r2SCAN predicts that Cu4NiSi2S7 in P1 (at 600 K) has an a-axis phonon thermal conductivity κ_ph of 2.5 W m⁻¹ K⁻¹, a lattice thermal conductivity along the b axis of 2.3 W m⁻¹ K⁻¹ and a κ_lat (c axis) of 2.4 W m⁻¹ K⁻¹. r²SCAN+U gives Mn3O2F4 in P42/mnm (at 600 kelvin) an a-axis phonon thermal conductivity κ_ph of 3.2 W m⁻¹ K⁻¹, a lattice thermal conductivity along the b axis of 3.2 W m⁻¹ K⁻¹ and a κ_lat (c axis) of 5.8 W m⁻¹ K⁻¹. r2SCAN predicts that Nd2SiO5 in P21/c (at 300 K) has a lattice thermal conductivity (k_L) of 3.3 W m⁻¹ K⁻¹, a lattice thermal conductivity κ_pure of isotopically pure material of 3.4 W m⁻¹ K⁻¹, a κ_L at 100 nm grain size of 2.5 W m⁻¹ K⁻¹, a lattice component of thermal diffusivity of 1.5 mm²/s, an isochoric volumetric heat capacity of 2.21 MJ/(m³ K) and a heat-capacity-weighted phonon–phonon linewidth in per cent of frequency of 2.4. Experiment gives Nd2SiO5 (P21/c) a thermal conductivity of 2.26 W/(m K) (polycrystal, 295 K, hot disk). r2SCAN gives Sc4Au3LaO12 in Im-3 (at 300 kelvin) a lattice thermal conductivity (k_L) of 16 W m⁻¹ K⁻¹, a lattice thermal conductivity κ_pure of isotopically pure material of 16 W m⁻¹ K⁻¹, a κ_L at 100 nm grain size of 7.6 W m⁻¹ K⁻¹, a lattice component of thermal diffusivity of 5.9 mm²/s, an isochoric volumetric heat capacity of 2.67 MJ/(m³ K) and a heat-capacity-weighted phonon–phonon linewidth in per cent of frequency of 1.1. r²SCAN+rVV10 gives Mg2Ba3Sb4 in C2/m (at 600 kelvin) (remark: metallic, and in good metals electrons carry most of the heat; the lattice part leaves out scattering by electrons, so may be too high) a lattice thermal conductivity (k_L) of 1.0 W m⁻¹ K⁻¹, a lattice thermal conductivity κ_pure of isotopically pure material of 1.0 W m⁻¹ K⁻¹, a κ_L at 100 nm grain size of 0.86 W m⁻¹ K⁻¹, a lattice component of thermal diffusivity of 0.87 mm²/s, an isochoric volumetric heat capacity of 1.17 MJ/(m³ K) and a heat-capacity-weighted phonon–phonon linewidth in per cent of frequency of 3.2. r2SCAN predicts that ZnAlON in Pca21 (at 300 K) has a lattice thermal conductivity (k_L) of 28 W m⁻¹ K⁻¹, a lattice thermal conductivity κ_pure of isotopically pure material of 30 W m⁻¹ K⁻¹, a κ_L at 100 nm grain size of 9.6 W m⁻¹ K⁻¹, a lattice component of thermal diffusivity of 11 mm²/s, an isochoric volumetric heat capacity of 2.63 MJ/(m³ K) and a heat-capacity-weighted phonon–phonon linewidth in per cent of frequency of 0.81. r2SCAN gives TiCr2Na2S6 in C2/m (at 300 kelvin) an a-axis phonon thermal conductivity κ_ph of 4.6 W m⁻¹ K⁻¹, a lattice thermal conductivity along the b axis of 3.8 W m⁻¹ K⁻¹ and a κ_lat (c axis) of 1.6 W m⁻¹ K⁻¹. r2SCAN gives Bi2Ni4Ti3Sb2 in I-42m (at 600 kelvin) an a-axis phonon thermal conductivity κ_ph of 4.0 W m⁻¹ K⁻¹, a lattice thermal conductivity along the b axis of 4.0 W m⁻¹ K⁻¹ and a κ_lat (c axis) of 3.7 W m⁻¹ K⁻¹. r²SCAN+rVV10 gives stannite ZnCu2SiTe4 in I-42m (at 300 kelvin) a lattice thermal conductivity (k_L) of 9.4 W m⁻¹ K⁻¹, a lattice thermal conductivity κ_pure of isotopically pure material of 9.6 W m⁻¹ K⁻¹, a κ_L at 100 nm grain size of 4.2 W m⁻¹ K⁻¹, a lattice component of thermal diffusivity of 6.2 mm²/s, an isochoric volumetric heat capacity of 1.50 MJ/(m³ K) and a heat-capacity-weighted phonon–phonon linewidth in per cent of frequency of 1.1. r²SCAN+rVV10 predicts that Cr4AlCuTe8 in F-43m (at 600 kelvin) has a lattice thermal conductivity (k_L) of 4.3 W m⁻¹ K⁻¹, a lattice thermal conductivity κ_pure of isotopically pure material of 4.4 W m⁻¹ K⁻¹, a κ_L at 100 nm grain size of 2.4 W m⁻¹ K⁻¹, a lattice component of thermal diffusivity of 2.7 mm²/s, an isochoric volumetric heat capacity of 1.58 MJ/(m³ K) and a heat-capacity-weighted phonon–phonon linewidth in per cent of frequency of 3.5. r2SCAN predicts that Hf3Sr2O8 in C2/m (at 600 kelvin) has an a-axis phonon thermal conductivity κ_ph of 2.7 W m⁻¹ K⁻¹, a lattice thermal conductivity along the b axis of 3.7 W m⁻¹ K⁻¹ and a κ_lat (c axis) of 4.2 W m⁻¹ K⁻¹. r2SCAN gives RuY6O12 in R-3 (at 600 kelvin) a lattice thermal conductivity (k_L) of 1.9 W m⁻¹ K⁻¹, a lattice thermal conductivity κ_pure of isotopically pure material of 1.9 W m⁻¹ K⁻¹, a κ_L at 100 nm grain size of 1.7 W m⁻¹ K⁻¹, a lattice component of thermal diffusivity of 0.67 mm²/s, an isochoric volumetric heat capacity of 2.90 MJ/(m³ K) and a heat-capacity-weighted phonon–phonon linewidth in per cent of frequency of 6.3. r²SCAN+rVV10 predicts that ErKS2 in R-3m (at 300 kelvin) has an a-axis phonon thermal conductivity κ_ph of 6.5 W m⁻¹ K⁻¹, a lattice thermal conductivity along the b axis of 6.5 W m⁻¹ K⁻¹ and a κ_lat (c axis) of 3.3 W m⁻¹ K⁻¹. r²SCAN+rVV10 gives ZnNa2Ge2Se6 in I4/mcm (at 300 kelvin) a lattice thermal conductivity (k_L) of 1.0 W m⁻¹ K⁻¹, a lattice thermal conductivity κ_pure of isotopically pure material of 1.0 W m⁻¹ K⁻¹, a κ_L at 100 nm grain size of 0.86 W m⁻¹ K⁻¹, a lattice component of thermal diffusivity of 0.67 mm²/s, an isochoric volumetric heat capacity of 1.54 MJ/(m³ K) and a heat-capacity-weighted phonon–phonon linewidth in per cent of frequency of 5.8. r²SCAN+U predicts that CoNiGeO4 in Imma (at 300 kelvin) has a lattice thermal conductivity (k_L) of 29 W m⁻¹ K⁻¹, a lattice thermal conductivity κ_pure of isotopically pure material of 29 W m⁻¹ K⁻¹, a κ_L at 100 nm grain size of 13 W m⁻¹ K⁻¹, a lattice component of thermal diffusivity of 9.4 mm²/s, an isochoric volumetric heat capacity of 3.07 MJ/(m³ K) and a heat-capacity-weighted phonon–phonon linewidth in per cent of frequency of 1.2. r²SCAN+rVV10 gives Cd3HgTe4 in I-42m (at 300 kelvin) a lattice thermal conductivity (k_L) of 1.2 W m⁻¹ K⁻¹, a lattice thermal conductivity κ_pure of isotopically pure material of 1.2 W m⁻¹ K⁻¹, a κ_L at 100 nm grain size of 0.80 W m⁻¹ K⁻¹, a lattice component of thermal diffusivity of 1.1 mm²/s, an isochoric volumetric heat capacity of 1.17 MJ/(m³ K) and a heat-capacity-weighted phonon–phonon linewidth in per cent of frequency of 4.3.